cubic BZO, under +4.5% shear between [110] and [001] by r²SCAN+D3(BJ)-ATM (remark: without LO-TO splitting) → highest-frequency Γ mode without LO–TO splitting 517 cm^-1; vs experiment: unstrained BaZrO3 (cubic perovskite, Pm-3m): highest zone-centre phonon = 516 cm⁻¹ (single crystal, infrared reflectivity with Kramers-Kronig analysis)